We ran MACE-MPA-0 (machine-learned potential) on BaCu2P2 (I4/mmm) and found that its volume is 19.7 Å³ per atom.
When Ba2Au4SiGeS4Se4 (P2) is calculated with GGA-PBEsol, the volume is 25.2 Å³ per atom.
We ran MACE-MPA-0 (machine-learned potential) on Sr2Pd3Au3Ga2 (C2/m) and found that its volume is 21.6 Å³ per atom.
We ran r²SCAN on Nb2MoWO10 (P-4m2) and found that its volume is 14.1 Å³ per atom.
We ran r²SCAN on MnAgZn (P4/nmm) and found that its volume is 13.7 Å³ per atom.
We ran GGA-PBEsol on Zr3N2 (Immm) and found that its volume is 14.3 Å³ per atom.
When InSiTe3 (P-31m) is calculated with LDA, the volume is 29.1 Å³ per atom.
When HfPt7 (Fmmm) is calculated with PET-MAD-S 1.6 (machine-learned potential), the volume is 15.7 Å³ per atom.
We ran HSE on weberite-type Ca2Sb2O7 and found that its volume is 12.7 Å³ per atom. Experiment gives Ca2Sb2O7 (Fd-3m) a volume of 12.27 Å³/atom (diffraction).
When Sc6CuTe2 (P-62m) is calculated with MACE-MPA-0 (machine-learned potential), the volume is 22.1 Å³ per atom.
We ran r²SCAN on V3W3Mo2 (Immm) and found that its volume is 14.7 Å³ per atom.
We ran r²SCAN on ZrTaNbN (P4/nmm) and found that its volume is 15.4 Å³ per atom.